First-principles data

| Formula | Symmetry | Case | Functional | Result | experimental value |
|---|---|---|---|---|---|
| hexagonal close-packed Al | - | +1.6% uniaxial deformation along [0001] | vdW-DF3-opt1 | lowest q = 0 optical phonon frequency ν_opt (minus sign if imaginary) 125.5 cm-1 | - |
| tetragonal Ca1 O6 Ta2 | P4/mmm | - | SOGGA | lowest q = 0 optical phonon frequency ν_opt (minus sign if imaginary) -30.36 cm-1; mean clamped-ion dielectric constant 5.239; long-wavelength index of refraction (isotropic average) 2.289; ne − no -0.004 | - |
| Ga3BP3Bi | Amm2 | - | PBEsol | lowest q = 0 optical phonon frequency ν_opt (minus sign if imaginary) 62.37 cm-1 | - |
| monoclinic Ge1 Sn1 | C2/m | at a pressure of 6 GPa | r2SCAN | lowest q = 0 optical phonon frequency ν_opt (minus sign if imaginary) 36.94 cm-1 | - |
| L12 Ni3Fe | Pm-3m | - | PBEsol | lowest q = 0 optical phonon frequency ν_opt (minus sign if imaginary) 210.6 cm-1 | - |
| C40 CrSi2 | P6222 | - | PBEsol | lowest q = 0 optical phonon frequency ν_opt (minus sign if imaginary) 205.4 cm-1; mean κ_lat (T = 300 K) 25.30 W/m·K; lattice thermal conductivity perpendicular to the c axis at 300 K 22.63 W/m·K; lattice thermal conductivity κL along c at 300 K 30.63 W/m·K; mean κ_lat of the monoisotopic crystal at T = 300 K 26.78 W/m·K | thermal conductivity 10.6 W/(m K) (293 K), thermal conductivity 10.5 W/(m K) (single crystal, in the basal plane, 300 K, less the electrons' part), thermal conductivity 14.5 W/(m K) (single crystal, along c, 300 K, less the electrons' part) |
| trigonal Cd3 S3 Te1 Zn1 | P3m1 | -1.5% (0001) biaxial strain | PBEsol | lowest q = 0 optical phonon frequency ν_opt (minus sign if imaginary) 21.99 cm-1 | - |
| tetragonal Be1 O2 Rb2 | I4/mmm | - | MACE-MPA-0 (machine-learned potential) | lowest q = 0 optical phonon frequency ν_opt (minus sign if imaginary) 58.36 cm-1 | - |
| trigonal Al4 In2 P3 Sb3 | P3m1 | (11-20) in-plane biaxial strain of -3%, no out-of-plane cell relaxation | MACE-MPA-0 (machine-learned potential) | lowest q = 0 optical phonon frequency ν_opt (minus sign if imaginary) 19.89 cm-1 | - |
| orthorhombic Cd1 Hg2 S6 Zn3 | Pmm2 | - | Stillinger-Weber (force field) | lowest q = 0 optical phonon frequency ν_opt (minus sign if imaginary) 33.00 cm-1 | - |
| rhombohedral Hg3 Mg1 Se1 Te3 | R3m | - | r2SCAN | lowest q = 0 optical phonon frequency ν_opt (minus sign if imaginary) 15.89 cm-1 | - |
| monoclinic Ca1 Pb2 Sn1 Te4 | P2/m | -1.2% uniaxial deformation along [001] | PBEsol | lowest q = 0 optical phonon frequency ν_opt (minus sign if imaginary) 25.69 cm-1 | - |
| trigonal F6 Hf1 Li1 Rb1 | P312 | - | PBEsol | lowest q = 0 optical phonon frequency ν_opt (minus sign if imaginary) 60.55 cm-1; mean clamped-ion dielectric constant 1.999; long-wavelength index of refraction (isotropic average) 1.414; ne − no -0.018 | - |
| monoclinic Al3 As4 Ga2 In1 Sb2 | Cm | +3% uniaxial deformation along [100], cell otherwise fixed | PBEsol | lowest q = 0 optical phonon frequency ν_opt (minus sign if imaginary) 43.34 cm-1 | - |
| monoclinic As2 Se3 | C2/m | - | MACE-MPA-0+D3(BJ) (machine-learned potential) | lowest q = 0 optical phonon frequency ν_opt (minus sign if imaginary) 44.95 cm-1 | - |
| tetragonal Al1 B1 N2 | P-4m2 | at a pressure of 10 GPa | r2SCAN | lowest q = 0 optical phonon frequency ν_opt (minus sign if imaginary) 448.2 cm-1; mean κ_lat (T = 300 K) 149.3 W/m·K; lattice thermal conductivity perpendicular to the c axis at 300 K 159.8 W/m·K; lattice thermal conductivity κL along c at 300 K 128.2 W/m·K; mean κ_lat of the monoisotopic crystal at T = 300 K 153.6 W/m·K | - |